First-principles data

Compound & Symmetry & Case & Functional & Remark & Result & lab value \\
\hline
Mg3Ga2O6 & R3m & - & DSH & - & calculated bandgap energy 5.8 eV & - \\
Ga4BAs3Sb2 & R3m & - & WC & doubtful: it includes the strain energy of another functional's geometry & ΔHf 0.0 eV atom⁻¹ & - \\
AuGeTe4 & C2/m & biaxial ε∥ = -2.4%, (010) plane & rev-vdW-DF2 & - & electronic density of states near the Fermi level (within about 0.2 eV) 0.575 states/eV per atom; strain energy Es 8.555 meV per atom; avg. in-plane stress (+ = tension) -2.143 GPa & - \\
CsRb2At3 & P-3m1 & - & LDA & - & direction-averaged hole mass mh (harmonic mean) 0.759 m0; polycrystalline shear modulus in the Voigt-Reuss-Hill approximation 5.76 GPa; Hill Young's modulus EH 15.04 GPa; C11 20.79 GPa; C12 6.91 GPa & - \\
A15 Nb3Ir & - & biaxial ε∥ = -0.5%, (001) plane & MACE-MPA-0 (machine-learned potential) & - & atomic volume 17 Å3/atom & unstrained Nb3Ir (Pm-3n): volume 16.89 Å³/atom (diffraction) \\
TaV2MoO6 & R3 & - & MS1 & doubtful & ΔHf -2.3 eV atom⁻¹ & - \\
Ba2CdSe2F2 & P-4m2 & - & r²SCAN & - & frequency of the lowest Γ-point optical mode (negative values denote imaginary frequencies) 60.75 1/cm; one-third of the trace of the high-frequency dielectric tensor 4.493; zero-frequency electronic refractive index (directional average) 2.120; double refraction (ne − no) -0.185 & - \\
Y2Mn2CoNiGe4 & C222 & - & MACE-MPA-0 (machine-learned potential) & - & polycrystalline shear modulus in the Voigt-Reuss-Hill approximation 52.54 GPa; Hill Young's modulus EH 133.7 GPa; ν_VRH 0.273; polycrystalline P-wave velocity 4.944 km s⁻¹; polycrystalline shear wave velocity 2.765 km s⁻¹; Debye characteristic temperature from elastic data 357.7 K & - \\
ZnCd2O3 & Cc & - & HSE12 & - & calculated bandgap energy 1.7 eV & - \\
TiBiSe2 & P-6m2 & - & TM & - & Fermi velocity averaged over the Fermi surface 4.652 10⁵ m/s; spin polarisation in the vicinity of the Fermi level 2.96 %; maximum site-projected spin moment 0.485 μB & - \\
VTi3C2N2 & P4/mmm & - & r²SCAN & - & ΔHf -1.4 eV atom⁻¹ & - \\
LiTiNO & Pmmn & - & BLYP & - & calculated lowest direct bandgap 1.138 eV & - \\